Simulation summary

## Ag1 Cu4 Zr1 (#216), (110) slab
r2SCAN meta-GGA results
E_vac − E_F: 4.48 eV

## C2 U1 V1 (#62), (110) slab
r2SCAN meta-GGA results
E_vac − E_F: 3.38 eV

## In1 Ti2 Zn2 (#65), (130) slab
r2SCAN meta-GGA results
E_vac − E_F: 4.41 eV

## B2 Ta2 W1 (#127), (111) slab
r2SCAN meta-GGA results
E_vac − E_F: 4.64 eV

## Ca1 P2 Rh2 (#139), (001) slab
r2SCAN meta-GGA results
E_vac − E_F: 2.53 eV

## As1 Nb1 (#187), (11-20) slab
r2SCAN meta-GGA results
E_vac − E_F: 4.40 eV

## Mn2In2Ge (P-3m1), (010) surface
r2SCAN meta-GGA results
E_vac − E_F: 4.10 eV

## Ti3Cu4 (I4/mmm), (107) surface
r2SCAN meta-GGA results
E_vac − E_F: 4.18 eV

## rock-salt HfN (Fm-3m), (100) surface
DFT (PBEsol) results
E_vac − E_F: 2.34 eV
experimental value: HfN (Fm-3m): work function = 3.7 eV

## Lu1 Pt8 (#139), (411) slab
r2SCAN meta-GGA results
E_vac − E_F: 5.06 eV

## Au1 P3 Pr2 (#62), (103) slab
r2SCAN meta-GGA results
E_vac − E_F: 3.90 eV

## LaCuGa3 (I4mm), (110) surface
r2SCAN meta-GGA results
E_vac − E_F: 3.56 eV

## Ca7Ge3N2 (I4/mmm), (103) surface
r2SCAN meta-GGA results
E_vac − E_F: 2.46 eV

## C3 Cr2 Hf2 (#12), (201) slab
r2SCAN+rVV10 results
E_vac − E_F: 4.07 eV

## As2 Ca1 Ti1 (#166), (10-14) slab
r2SCAN meta-GGA results
E_vac − E_F: 4.14 eV

## 1T-VSe2 (#164), (0001) slab
r2SCAN+rVV10 results
E_vac − E_F: 5.40 eV
experimental value: VSe2 (P-3m1): work function = 5 eV (film, 1 layer, 300 K, synchrotron photoemission)

## Hf3 O1 (#167), (10-11) slab
r2SCAN+rVV10 results
E_vac − E_F: 3.33 eV

## IrGa2 (Fm-3m), (331) surface
r2SCAN meta-GGA results
E_vac − E_F: 4.55 eV

## Fe4 Ga2 Rh1 (#166), (10-11) slab
r2SCAN meta-GGA results
E_vac − E_F: 4.18 eV

## Zr5GeSb3 (P63/mcm), (11-22) surface
r2SCAN meta-GGA results
E_vac − E_F: 3.92 eV

## Au1 Ca1 In1 (#62), (101) slab
r2SCAN+rVV10 results
E_vac − E_F: 3.11 eV

## N1 Ta1 Ti1 (#10), (101) slab
r2SCAN meta-GGA results
E_vac − E_F: 3.52 eV

## Zn1 Zr2 (#139), (105) slab
r2SCAN meta-GGA results
E_vac − E_F: 3.78 eV

## Al1 Fe2 (#12), (010) slab
r2SCAN meta-GGA results
E_vac − E_F: 4.73 eV

## Heusler Pd2ZrSn, (331) slab
r2SCAN meta-GGA results
E_vac − E_F: 4.37 eV

## Ni4Be3Ge (P4/mmm), (111) surface, no spin
r2SCAN+rVV10 results
E_vac − E_F: 4.67 eV

## ThIr (Cmcm), (010) surface
r2SCAN meta-GGA results
E_vac − E_F: 3.85 eV

## Ga2 Hf2 Tc1 (#127), (211) slab
r2SCAN meta-GGA results
E_vac − E_F: 4.38 eV

## Fe5 Sn1 (#12), (310) slab
r2SCAN meta-GGA results
E_vac − E_F: 4.53 eV

## Ge1 Si2 V5 (#140), (100) slab
r2SCAN meta-GGA results
E_vac − E_F: 4.14 eV

## Cu1 Nb1 Si1 (#62), (013) slab
r2SCAN meta-GGA results
E_vac − E_F: 4.44 eV

## Sc6ZnTe2 (Pnma), (001) surface
r2SCAN+rVV10 results
E_vac − E_F: 3.51 eV